DFT results

Q: What does MACE-MPA-0 (machine-learned potential) give for the (11-20) surface of FeNiTe2 (space group P-3m1) (7.8 Å film)?
A: The surface energy is 0.33 J/m2.

Q: What does PBE give for a neutral missing silicon atom (4-fold site) in orthorhombic ordered Sn0.25Si0.75O2 (space group Immm) (36-atom cell) (remark: doubtful: the moment doesn't fit the electron count, so bands are partly filled on this k-mesh)?
A: The net spin moment of the cell is 1.706 μB and the largest spin moment on one atom is 0.400 μB.

Task: estimate the r2SCAN+D3(BJ) result for a sheet of InGaSSe (space group R3m) (4 layers) (remark: doubtful).
Answer: ionization energy 6.42 eV

In the lab, bulk W0.5Mo0.5Se2 (alloy, P63/mmc) shows a smallest direct gap of 1.6 eV (80 K, reflectance).
Q: What does HSE06@PBE give for a nanosheet of orthorhombic ordered W0.5Mo0.5Se2 (space group Pmmn) (3 layers)?
A: The computed smallest direct gap is 1.690 eV.

Q: What does rev-vdW-DF2 give for a nanosheet of rhombohedral C (space group R-3m) (3 layers)?
A: The mean distance to the nearest neighbour is 1.423 Å, the height between the outermost atoms is 6.894 Å and the mean spacing of the layers is 3.447 Å.

Q: What does HSE06+D3(BJ) give for a neutral missing chlorine atom (next to 2 Br, 4 Cl, 4 Cs and 4 Rb) in orthorhombic Rb2Cs2Cl3Br (space group Pmm2) (under +0.8% of biaxial strain in the (100) plane ({110} on the underlying tetragonal axes), 32-atom cell)?
A: The computed widest gap near the Fermi level is 4.429 eV, the computed gap between filled and empty levels is 0.588 eV, the net spin moment of the cell is 1 μB and the largest spin moment on one atom is 0.010 μB.

In the lab, AlNi (Pm-3m) shows a formation enthalpy of -28.3 kcal/mol (CsCl type, 298 K).
Task: estimate the SevenNet-l3i5 (machine-learned potential) result for B2 AlNi (space group Pm-3m).
Answer: energy of formation -0.68 eV/atom

In experiments on Sn3N4 (γ, spinel, Fd-3m), the bulk modulus is 149 GPa (equation of state).
Q: What does r²SCAN give for β-Sn3N4?
A: The bulk modulus is 126 GPa.

Q: What does MACE-MPA-0 (machine-learned potential) give for the (11-20) surface of CdHgZnS3 (space group P3m1) (4.0 Å film)?
A: The surface energy is 0.19 J/m2.

Task: estimate the SevenNet-l3i5 (machine-learned potential) result for monoclinic CoFeMoCr3B4 (space group Pm).
Answer: energy of formation -0.42 eV/atom

Task: estimate the PBE result for monoclinic tantalum niobium carbide (TaNb2C3) (space group P2/m).
Answer: density of states within about 0.4 eV of the Fermi level 0.347 states/eV per atom

Task: estimate the PET-OMat-S (machine-learned potential) result for monoclinic TiZrGeSi3 (space group C2).
Answer: volume 16.0 Å³/atom

Q: What does PBE give for a neutral missing oxygen atom (3-fold site) in monoclinic magnesium vanadium oxide (MgV2O6) (space group C2/m) (27-atom cell) (remark: doubtful)?
A: The largest spin moment on one atom is 1.274 μB.

Q: What does PBEsol give for a bismuth atom occupying a tin lattice site in cubic antiperovskite SnSr3O (1 in 7)?
A: The lattice constant a is 5.093 Å, the mean distance from the doped site to its 12 nearest neighbours is 3.639 Å and the change in volume per atom is 0.068 %.

Task: estimate the PBEsol result for the (11-20) surface plane of trigonal GeSi2 (space group P3m1) (3.9 Å film, hydrogen-capped).
Answer: electron affinity 2.95 eV

Q: What does PBEsol give for orthorhombic tantalum tungsten molybdenum silicide (TaWMo2Si8) (space group Cmm2)?
A: The lowest optical phonon at the zone centre (negative if imaginary) is 119.0 cm⁻¹.

Q: What does PBEsol give for a (10-10) thin film of Ti (about 13 Å thick, with Co for the outermost Ti)?
A: The work function is 4.38 eV.

Q: What does r²SCAN give for a neutral missing aluminum atom (6-fold site) in monoclinic yttrium scandium aluminum nitride (YSc2Al3N6) (space group Cm) (24-atom cell)?
A: The net spin moment of the cell is 1 μB and the largest spin moment on one atom is 0.254 μB.

Task: estimate the PBE result for Sn substituting for Ga (14-fold site) in Li2RhPtGa4 (space group R-3m) (under +2% of biaxial strain in the (0001) plane ({111} on the underlying cubic axes), 1 in 16).
Answer: density of states within about 0.4 eV of the Fermi level 0.316 states/eV per atom

Task: estimate the PBE result for a sheet of Bi2Sb2Te3Se3.
Answer: electron affinity 4.86 eV

Measurements on Fe (Im-3m) find a saturation moment per atom of 2.219 μB (0 K).
Q: What does r²SCAN give for bcc Fe (space group Im-3m)?
A: The net moment is 2.63 μB/atom.

Q: What does PBE give for the (11-20) surface plane of α-NaFeO2-type BiKS2 (4.2 Å film)?
A: The mean distance to the nearest neighbour is 2.696 Å, the distance between the film's outermost nuclei is 2.306 Å and the shortest distance between two atoms is 2.544 Å.

Task: estimate the HSE06 result for a nanosheet of ScSb3Se2Te4.
Answer: computed widest gap near the Fermi level 1.234 eV and computed gap between filled and empty levels 1.234 eV

Q: What does PBE give for the (010) surface plane of monoclinic hafnium niobium nitride (HfNbN2) (space group C2/m) (6.1 Å film)?
A: The density of states within about 0.2 eV of the Fermi level is 0.577 states/eV per atom.

Task: estimate the PBEsol result for a silicon atom occupying a nitrogen lattice site (next to 1 Ge and 3 Zn) in rhombohedral ZnGeN2 (space group R3m) (under -0.8% of biaxial strain in the (0001) plane (on the ordered crystal's own axes), 1 in 14).
Answer: net spin moment of the cell 1.03 μB and largest spin moment on one atom 0.164 μB

Task: estimate the PBEsol result for the (11-20) surface plane of hexagonal FeTe (space group P6_3/mmc) (4.0 Å film).
Answer: net moment 1.60 μB/atom

Task: estimate the PBE result for the (100) surface of WMo2Ni2 (space group C2/m) (15.9 Å film).
Answer: density of states within about 0.2 eV of the Fermi level 0.871 states/eV per atom

Q: What does PBE give for a neutral missing silicon atom (next to 4 Hf, 9 Si and 1 Ta) in orthorhombic hafnium tantalum silicide (Hf3TaSi8) (space group C222) (24-atom cell, from the pure elements)?
A: The defect formation energy is 2.18 eV.

Task: estimate the PBE result for the (010) surface plane of orthorhombic ordered Ba0.2Sr0.8O (space group Immm) (7.8 Å film).
Answer: ionization energy 3.28 eV

Task: estimate the r²SCAN result for the (010) surface of Ti3MoN2 (space group Imm2) (6.2 Å film).
Answer: surface energy 1.99 J/m2

Q: What does PBE give for HfC (space group P63/mmc)?
A: The density of states within about 0.4 eV of the Fermi level is 0.095 states/eV per atom.

Task: estimate the PBEsol result for the (11-20) surface plane of rhombohedral Pb5S3SeTe (space group R3m) (8.6 Å film).
Answer: computed band gap 1.14 eV